rhombohedral NbKO3 [R3m, No. 160] | SevenNet-l3i5 (machine-learned potential) | V/N: 13.7 Å³/atom [experimental value: NbKO3 (P4mm): volume = 12.98 Å³/atom (diffraction)]
NaNO2 [Imm2] | GW (G0W0@PBE) | computed minimum direct energy gap: 6.750 eV [experimental value: optical gap = 3.22 eV (77 K, optical absorption onset)]
ordered In0.5Al0.5Sb [P3m1, No. 156] | DFT-PBEsol | formation energy per atom: -0.07 eV per atom
ordered Sn0.5Si0.5O2 [Cmmm, No. 65], +1.5% biaxial strain in the (001) plane | DFT-PBE | longest Sn–X distance (X = first-shell neighbor): 2.145 Å | (001) out-of-plane strain: -0.931 %